We ran r2SCAN+rVV10 on Mo1 Ni2 Te6 (space group C2/m) (remark: not the ground state; doubtful: the cells may differ in a second way, such as a distortion that only some of them made, so their differences needn't come from the stated change) and found that its formation energy from the elements is -0.15 eV/atom.

When CaMgMo2N6 (space group P1) (+1% biaxial strain in the (010) plane) is calculated with r2SCAN, the calculated band gap is 0.53 eV.

We ran HSE06 on Cr2 Hf1 N5 Ti2 (space group R3m) (biaxially strained by +2.4% in the (0001) plane) and found that its calculated band gap is 0.00 eV.

When Ag1 Bi1 Cu1 (space group I4/mmm) ([100] axis strained uniaxially by -2.4%) is calculated with PET-MAD-S 1.6 (machine-learned potential), the mean atomic volume is 20.0 Å³/atom.

When Cs2YScSe4 (space group P-3m1) is calculated with DD-PBE0, the calculated smallest valence-to-conduction band gap at the same k-point is 3.249 eV.

When Ge1 Hf2 Si2 V1 (space group Cmmm) is calculated with HSE06, the mean atomic volume is 16.3 Å³/atom.

When FeCoSi (space group Pnma) (-1.2% biaxial strain in the (010) plane) is calculated with PBEsol (remark: doubtful: the cells may be in different spin or electronic states, so their differences needn't come from the stated change), the mean atomic volume is 10.2 Å³/atom.

When SrO (space group Pm-3m) is calculated with HSE06, the mean atomic volume is 15.0 Å³/atom. Experimentally, SrO (Fm-3m) has a volume of 17.18 Å³/atom (diffraction).

We ran HSE06 on Al2 S1 Se2 (space group I4₁md) ([110] axis strained uniaxially by -3.6%) and found that its calculated band gap is 3.60 eV.

We ran PBEsol on lutetium (space group P6₃/mmc) and found that its lowest q = 0 optical phonon frequency ν_opt (minus sign if imaginary) is 72.51 cm-1.

When BiVAs2 (space group R3m) is calculated with HSE06 (remark: doubtful: it includes the strain energy of another functional's geometry), the formation energy from the elements is -0.02 eV/atom.

When Pd1 Pt2 Si2 (space group P4/mbm) is calculated with r2SCAN+rVV10, the DOS within ~0.2 eV of E_F is 0.129 states/eV per atom.

When Al3 As2 Cu1 Te2 (space group P4̄m2) is calculated with PET-OMat-S (machine-learned potential) (remark: without LO-TO splitting), the highest-frequency Γ mode without LO–TO splitting is 364 cm-1.

We ran rVV10 on C12H14Ru (space group P212121) (at 4.5 GPa) (remark: without LO-TO splitting) and found that its highest-frequency Γ mode without LO–TO splitting is 3168 cm-1.

When Mg2Co3Ga (space group R-3m) is calculated with optB88-vdW+SOC, the magnetization M is 0.60 μ_B/atom.

We ran mBEEF on As1 B4 Ga1 Sb4 (space group Cm) (biaxially strained by -3.6% in the (001) plane) and found that its DOS within ~0.2 eV of E_F is 0.081 states/eV per atom.

When orthorhombic MnAl₆ is calculated with r2SCAN+rVV10, the mean atomic volume is 14.9 Å³/atom.

We ran LDA on Nb3Ru4Sn (space group R-3m) (remark: doubtful: it includes the strain energy of another functional's geometry) and found that its formation energy from the elements is -0.18 eV/atom.

When CdZn5Se2Te4 (space group P3m1) (on the lattice of MgZn5Se2Te4) is calculated with r2SCAN, the harmonic mean of the directional hole effective masses is 0.345 mₑ.

When Ba2La2O5 (space group P21/c) (+1.5% biaxial strain in the (001) plane) is calculated with PET-OMat-S (machine-learned potential), the mean atomic volume is 19.0 Å³/atom.

When MoNb2WSe8 (space group Pmm2) is calculated with HSE06+D3(BJ), the mean atomic volume is 19.6 Å³/atom.

When Heusler NbCo₂Al (space group Fm3̄m) ([001] axis strained uniaxially by -0.5%) is calculated with vdW-DF-cx, the magnetization M is 0.50 μ_B/atom. In experiments on unstrained NbCo2Al (Fm-3m), the saturation moment per atom is 0.338 μB (at 4.2 or 5 K).

We ran r2SCAN on O6 Sc1 Sn2 Ta1 (space group Fm3̄m) and found that its formation energy from the elements is -2.42 eV/atom.

We ran rVV10 on Br12 Os1 S2 (space group C2/m) and found that its calculated band gap is 0.17 eV.